First-principles data

Within GGA-PBEsol, monoclinic InGa2AlPN3 (Cm, monoclinic) is found to have an average volume per atom of 14.1 A^3/atom. tetragonal Cu2ZrF8 (copper zirconium fluoride) (I422, tetragonal) was studied in r²SCAN, where its average volume per atom equals 12.8 A^3/atom. SrCuSn2 (Cmcm) was studied in r²SCAN, where its average volume per atom equals 25.4 A^3/atom. In the lab, SrCuSn2 (Cmcm) shows a volume of 25.24 Å³/atom (diffraction). AgAuPdSn (F-43m) was studied in PET-OMat-S (machine-learned potential), where its average volume per atom equals 18.4 A^3/atom. Within r²SCAN, tetragonal Cs2NiH4 (cesium nickel hydride) (I4/mmm, tetragonal) is found to have an average volume per atom of 23.1 A^3/atom. Within PET-OMAD-S (machine-learned potential), orthorhombic ordered PbTe0.875Se0.125 (Fmm2, orthorhombic) is found to have an average volume per atom of 33.3 A^3/atom. Within rev-vdW-DF2, Mo2STe2Se (Pm) is found to have an average volume per atom of 22.7 A^3/atom. orthorhombic intermetallic Zn2CuAg (Imma, orthorhombic) was studied in SevenNet-0 (machine-learned potential), where its average volume per atom equals 14.9 A^3/atom. tetragonal intermetallic PtNi8 (I4/mmm, tetragonal) was studied in MEAM (force field), where its average volume per atom equals 11.4 A^3/atom. Within r²SCAN, orthorhombic MnFeGe (manganese iron germanide) (Cmcm, orthorhombic) (remark: doubtful) is found to have an average volume per atom of 13.1 A^3/atom. tetragonal intermetallic LaSc4Ni5 (P4/mmm, tetragonal) was studied in MACE-MPA-0 (machine-learned potential), where its average volume per atom equals 17.1 A^3/atom. Cu4MoSO10 (Cm) was studied in r²SCAN, where its average volume per atom equals 12.7 A^3/atom. orthorhombic Cs2PbCl2IBr (Fmm2, orthorhombic) was studied in GGA-PBEsol, where its average volume per atom equals 41.3 A^3/atom. tetragonal Mg2AgGaSe4 (magnesium silver gallium selenide) (I-42m, tetragonal) was studied in r²SCAN, where its average volume per atom equals 25.6 A^3/atom. monoclinic ordered BaSb0.5As0.5 (Cm, monoclinic) was studied in PET-OMat-S (machine-learned potential), where its average volume per atom equals 37.8 A^3/atom. Within MACE-MPA-0 (machine-learned potential), WPd2Pt (Fmmm) is found to have an average volume per atom of 15.3 A^3/atom. orthorhombic In2BiSe2S2 (Imma, orthorhombic) was studied in r²SCAN, where its average volume per atom equals 27.7 A^3/atom. Within r²SCAN, Al6SbPAs4 (Cm) is found to have an average volume per atom of 23.4 A^3/atom. Within PET-MAD-S 1.6 (machine-learned potential), orthorhombic ordered Mg0.25Hg0.75S0.25Te0.75 (Amm2, orthorhombic) is found to have an average volume per atom of 32.6 A^3/atom. Within r²SCAN, monoclinic Rb2TeBrCl3I2 (Cm, monoclinic) is found to have an average volume per atom of 37.0 A^3/atom. Within r²SCAN, tetragonal intermetallic Hf3MnPd2 (P4mm, tetragonal) is found to have an average volume per atom of 18.1 A^3/atom. Within GGA-PBEsol, tetragonal TaP (tantalum phosphide) (I41md, tetragonal) is found to have an average volume per atom of 15.5 A^3/atom. Within r2SCAN+D3(BJ), trigonal La2GeI2 (P-3m1, trigonal) is found to have an average volume per atom of 37.9 A^3/atom. In experiments on La2GeI2 (P-3m1), the volume is 37.29 Å³/atom (diffraction). K4InBr2Cl3 (C2/m) was studied in PET-OMAD-S (machine-learned potential), where its average volume per atom equals 32.3 A^3/atom.